DFT results

formula; space group; system; method; remark; result; lab value
WMoS2Te2; P3m1; -; LDA; doubtful: the gap is so narrow that the bands may be crossed or inverted; computed band gap 0.1 eV; -
SrPbTi2O6; Pmm2; +2.4% uniaxial strain along [010]; GGA-PBE; -; "lattice constant a 3.830 Å; lattice constant b 7.863 Å; lattice constant c 4.515 Å; density 5.942 g/cm³; mean distance to the nearest neighbour 2.005 Å; shortest distance from Ti to its first shell of neighbours 1.762 Å"; -
rutile MgF2; P42/mnm; -; GGA-PBE; -; "density 3.038 g/cm³; mean distance to the nearest neighbour 2.015 Å; lattice constant a 4.694 Å; lattice constant c 3.090 Å; mean distance from the Mg site to its 6 nearest neighbours 2.020 Å"; density 3.17 g/cm³ (ceramic, hot-pressed), a = 4.623, c = 3.052 Å (rutile, single crystal, 298 K, single-crystal X-ray diffraction)
Ta2NbSi6; C222; ε_biax = -1.5% in the (001) plane; LDA; -; density of states within about 0.2 eV of the Fermi level 0.384 states/eV per atom; -
Ni2AlO4; Fd-3m; -; GGA-PBEsol; -; "spin polarisation near the Fermi level 77.93 %; largest spin moment on one atom 1.164 μB"; -
GeScSbTe4; R3m; ε_biax = +1.6% in the (0001) plane; rev-vdW-DF2; -; volume 30 Å³ per atom; -
RhAl3; Pm-3m; -; MACE-MPA-0 (machine-learned potential); -; "longitudinal speed of sound in a polycrystal 6.319 km/s; transverse speed of sound in a polycrystal 3.035 km/s; elastic Debye temperature 417.9 K"; -
MnP-type FeP; Pnma; ε_biax = +3% in the (001) plane; GGA-PBEsol; -; "lattice constant a 5.252 Å; lattice constant b 3.095 Å; lattice constant c 5.598 Å; density 6.337 g/cm³; mean distance to the nearest neighbour 2.222 Å; shortest distance from P to its first shell of neighbours 2.222 Å"; "FeP (orthorhombic MnP-type, Pnma): a = 5.203, b = 3.108, c = 5.802 Å (Pnma setting, powder X-ray diffraction, on the paper's own axes); unstrained FeP (MnP type, Pnma): density 6.07 g/cm³ (298 K)"
YAl3N4; Cmmm; -1.5% biaxial strain in the (001) plane; PBE0@PBE; -; computed band gap 3.6 eV; -
SnSSe; I212121; -; LDA; doubtful: it includes the strain energy of another functional's geometry; energy relative to the Cc structure 1.26 meV/atom; -
wurtzite MgS; P63mc; -; MACE-MPA-0 (machine-learned potential); -; bulk modulus 55 GPa; MgS (Fm-3m): bulk modulus 78.9 GPa
W2MoO9; Cmmm; -; MACE-MPA-0 (machine-learned potential); -; "shear modulus (Hill average) 94.67 GPa; Young's modulus (Hill average) 236.9 GPa; Poisson's ratio (Hill average) 0.251; longitudinal speed of sound in a polycrystal 7.281 km/s; transverse speed of sound in a polycrystal 4.196 km/s; elastic Debye temperature 554.7 K"; -
Rb3CsCl3I; Pm-3m; under uniaxial strain of -1% in the [110] direction; LDA; -; "hole mass (harmonic mean over directions) 1.053 m_e; energy relative to the unstrained cell 0.158 meV/atom; uniaxial stress, positive in tension -0.138 GPa"; -
wurtzite BP; -; -; GGA-PBEsol; -; volume 12 Å³ per atom; BP (F-43m): volume 11.77 Å³/atom (diffraction)
GaAl2As3; Imm2; -; GGA-PBEsol; doubtful; mean electron mass 0.08 electron masses; -
CaZrSb2; R-3m; -; MACE-MPA-0 (machine-learned potential); -; lowest optical phonon at the zone centre (negative if imaginary) 110.2 cm⁻¹; -
PdNiGe2; Pmn21; ε_biax = -0.75% in the (001) plane; GGA-PBEsol; -; "lattice constant a 3.483 Å; lattice constant b 5.499 Å; lattice constant c 6.038 Å; density 8.913 g/cm³; mean distance to the nearest neighbour 2.403 Å; shortest distance from Ni to its first shell of neighbours 2.412 Å"; -
grattarolaite (Fe3PO7); -; -; GGA-PBEsol; not the ground state; largest spin moment on one atom 4.098 μB; ordered moment 4.14 μB (rhombohedral, for Fe, neutron powder diffraction)
La2LuAlO6; C2/m; -0.8% uniaxial strain along [001]; r²SCAN; -; "lattice constant a 9.709 Å; lattice constant b 5.631 Å; lattice constant c 5.628 Å; density 7.513 g/cm³; mean distance to the nearest neighbour 2.034 Å; shortest distance from O to its first shell of neighbours 1.904 Å"; -
Hf6CN5; P-3m1; under uniaxial strain of +0.5% in the [1-100] direction; LDA; -; density of states within about 0.4 eV of the Fermi level 0.277 states/eV per atom; -
NiAs-type PdSb; -; P63/mmc before relaxation; GGA-PBE; -; volume 21 Å³ per atom; volume 20.10 Å³/atom (diffraction)
cubic Rb2PtI6; -; ε_biax = -1.5% in the (001) plane; PET-MAD-S 1.6+D3(BJ) (machine-learned potential); -; "energy relative to the unstrained cell 1.119 meV/atom; mean in-plane stress, positive in tension -0.331 GPa"; -
WTa5Cr2N8; C2/m; -; r²SCAN; -; density of states within about 0.4 eV of the Fermi level 0.427 states/eV per atom; -
Ti3VO8; C222; -1% uniaxial strain along [100]; GGA-PBEsol; doubtful; "density of states within about 0.4 eV of the Fermi level 0.281 states/eV per atom; spin polarisation near the Fermi level 87.07 %"; -